Calculated properties

As measured, unstrained Cu2GeS3 (Cc) has a band gap of 1.65 eV (powder, 295 K, quantum-efficiency edge). With HISS, we obtain for monoclinic Cu2GeS3 (Cc) (+0.75% biaxial strain parallel to (001)) a computed minimum vertical band gap of 2.006 eV, an E(ε) − E(0) of 1.028 meV per atom and a mean in-plane stress σ∥ (positive = tensile) of 1.204 GPa.
Calculations on Pb2BeMgP4 (I-4) with HSEsol yield a computed minimum vertical band gap of 0.842 eV.
In the lab, unstrained Bi2Te2S (R-3m) shows a band gap of 0.22 eV (polycrystal, from the Seebeck coefficient against temperature). Calculations on tetradymite (Bi2Te2S) (R-3m) (+2.25% shear deformation between [1-100] and [0001]) with r2SCAN+rVV10 yield a computed minimum vertical band gap of 0.567 eV.
With HSE06, we obtain for Rb2CaZnF6 (Fm-3m) a computed minimum vertical band gap of 8.280 eV.
Calculations on Sr6S5Se (C2/m) (+1.5% biaxial strain in the (001) plane) with HSE06 yield a computed minimum vertical band gap of 3.797 eV, an E(ε) − E(0) of 3.585 meV per atom and a mean in-plane stress σ∥ (positive = tensile) of 1.343 GPa.
With HSE06, we obtain for FrBrCl (C2/m) (at 2 GPa) a computed minimum vertical band gap of 3.225 eV.
With r2SCANh, we obtain for ordered CrS1.5Se0.5 (P3m1) a computed minimum vertical band gap of 0.999 eV.
Calculations on HfGeO4 (I41/a) with MN15 yield a computed minimum vertical band gap of 8.447 eV.